{"compound": "Ti5CuAl4", "space_group": "P4/mmm", "method": "LDA", "theoretical band gap Eg [eV]": 0.0}
{"compound": "BaCaZn₂Sn₂", "space_group": "No. 164", "method": "HSE06", "theoretical band gap Eg [eV]": 0.0}
{"compound": "Ga4PSb3", "space_group": "P-43m", "method": "PBEsol+D3(BJ)", "theoretical band gap Eg [eV]": 0.0}
{"compound": "SrYZn₂Ga₂", "space_group": "No. 164", "method": "r2SCAN", "theoretical band gap Eg [eV]": 0.0}
{"compound": "CdPbAsSb", "space_group": "Cc", "method": "r2SCAN", "theoretical band gap Eg [eV]": 0.0}
{"compound": "Bi₃Sb₂Se", "space_group": "No. 12", "method": "SOGGA", "theoretical band gap Eg [eV]": 0.0}
{"compound": "Nb₃Cu₂(110) surface", "space_group": "No. 139", "system": "4.6 Å thin film", "method": "PBEsol", "theoretical band gap Eg [eV]": 0.0}
{"compound": "HfNb₃Rh₁₂", "space_group": "No. 229", "method": "TM", "theoretical band gap Eg [eV]": 0.0}
{"compound": "Y₂ScTe₂", "space_group": "No. 127", "method": "HSE12s", "theoretical band gap Eg [eV]": 0.0}
{"compound": "Sc₂TiZn₃(101) surface", "space_group": "No. 123", "system": "12.3 Å thin film", "method": "HSE06", "theoretical band gap Eg [eV]": 0.0}
{"compound": "Y₅AuTe₄", "space_group": "No. 87", "method": "HSE06", "theoretical band gap Eg [eV]": 0.0}
{"compound": "perovskite cadmium metastannate(100) surface", "system": "5.6 Å thin film", "method": "HSEsol", "theoretical band gap Eg [eV]": 2.4, "experiment": "bulk CdSnO3 (Pnma): band gap 3.0 eV (powder)"}